Calculated properties

compound & symmetry & system & experimental value & functional & remark & result \\
\hline
InGaN$_2$ & No. 156 & (0001) plane strained biaxially by -1% & In0.5Ga0.5N (alloy, wurtzite, P63mc): band gap = 1.75 eV (film, 295 K, optical absorption) & DFT (LDA) & - & calculated direct gap E$_g$,dir 0.487 eV \\
W$_2$Mo & No. 164 & - & - & DFT (r2SCAN) & - & volume 15.8 Å³/atom \\
fluorite-type AuGa$_2$ & - & - & - & DFT (PBEsol) & without LO-TO splitting & ω$_{max}$(Γ) 150 1/cm \\
Zr2TiN3 & P-3m1 & - & - & DFT (PBE) & - & density of states N(E) averaged over approximately E$_F$ ± 0.2 eV 0.357 states/eV per atom \\
CsZnCl$_3$ & No. 221 & - & - & PBEsol+D3 & - & lowest optical-branch frequency at the BZ center (negative for an imaginary mode) 58.10 1/cm \\
elemental silver & - & pressurized to 4.5 GPa & Ag (Fm-3m) at ambient pressure: volume = 16.87 Å³/atom (diffraction) & DFT (PBE) & - & volume 17.1 Å³/atom \\
hexagonal diamond elemental silicon & No. 194 & (0001) plane strained biaxially by +1% & - & PW91 & - & E$_{strain}$ 2.799 meV per atom; average in-plane stress (tensile positive) 2.117 GPa \\
AgPt & No. 123 & - & - & EAM (force field) & - & volume 15.3 Å³/atom \\
Pb$_2$ZnSe$_2$Te & No. 139 & - & - & WC & - & density of states N(E) averaged over approximately E$_F$ ± 0.2 eV 0.140 states/eV per atom \\
In$_2$PSb & No. 160 & - & - & DFT (PBEsol) & - & density of states N(E) averaged over approximately E$_F$ ± 0.2 eV 0.052 states/eV per atom; isotropic shear modulus μ (Hill approximation) 23.78 GPa; E$_{VRH}$ 61.81 GPa; c$_{11}$ 86.24 GPa; c$_{12}$ 35.47 GPa; c$_{13}$ 30.35 GPa \\
Al$_2$PSb & No. 160 & - & - & PET-OMAD-S (machine-learned potential) & - & volume 24.5 Å³/atom \\
CsCl-type TiRu & - & pressurized to 3 GPa & - & DFT (PBEsol) & - & bulk modulus 248 GPa \\
Pb$_2$SnS$_3$ & No. 139 & using the Pb$_2$SnSe$_3$ cell parameters & - & DFT (r2SCAN) & - & calculated direct gap E$_g$,dir 0.533 eV \\
LuVS$_4$ & No. 141 & - & - & DFT (PBEsol) & - & c$_{33}$ 132.4 GPa; c$_{44}$ 23.25 GPa; Poisson's ratio ν$_H$ in the Hill approximation 0.340; aggregate compressional wave velocity V$_P$ 4.671 km/s; aggregate shear-wave velocity V$_S$ 2.298 km/s; θ$_D$ from elastic constants 272.6 K \\
NaAsCO & R3m & - & - & DFT (r2SCAN) & - & E$_{form}$ -0.47 eV atom⁻¹ \\
SnSiO4 & I-4 & - & - & DFT (r2SCAN) & - & E$_{form}$ -2.24 eV atom⁻¹ \\
B2 ZrRu & - & - & - & DFT (LDA) & - & c$_{44}$ 67.19 GPa; Poisson's ratio ν$_H$ in the Hill approximation 0.323; aggregate compressional wave velocity V$_P$ 5.752 km/s; aggregate shear-wave velocity V$_S$ 2.945 km/s; θ$_D$ from elastic constants 386.2 K \\
α-zirconium & No. 194 & - & resistivity = 40 μΩ cm (α hcp) & DFT (r2SCAN) & - & bulk resistivity at room temperature 42.0 μΩ·cm \\
InAlP$_2$ & No. 115 & - & - & PET-OMat-S (machine-learned potential) & - & isotropic average of the lattice thermal conductivity tensor at room temperature 34.46 W/mK; phonon thermal conductivity perpendicular to the c-axis at room temperature 38.81 W/mK; κ$_L$ along the c axis at room temperature 25.75 W/mK; direction-averaged lattice contribution to the thermal conductivity at room temperature with every element isotopically pure 34.55 W/mK \\
K2NaInF6 & Fm-3m & - & - & DFT (PBEsol) & - & density 3.477 g cm⁻³; average nearest-neighbor distance 2.277 Å; lattice parameter a 8.574 Å; mean distance between the potassium site and the 12 closest atoms 3.032 Å \\
antifluorite dimagnesium silicide & - & +1.6% [111] uniaxial strain & unstrained Mg2Si (Fm-3m): bulk modulus = 57 GPa & DFT (PBEsol) & - & bulk modulus 54 GPa \\
LaAuGe & P63mc & at 0.5 GPa & - & DFT (r2SCAN) & - & calculated energy gap 0.00 eV \\
zinc-blende BeSe & F-43m & +0.75% uniaxial strain along [111] & - & DFT (LDA) & - & E$_{strain}$ 0.395 meV per atom; uniaxial stress (+ tensile, − compressive) 1.225 GPa \\
silver indium ditelluride chalcopyrite & - & - & formation enthalpy = -115 kJ/mol, or -0.298 eV per atom (at 298 K, by electromotive force measurements) & DFT (LDA) & - & E$_{form}$ -0.19 eV atom⁻¹ \\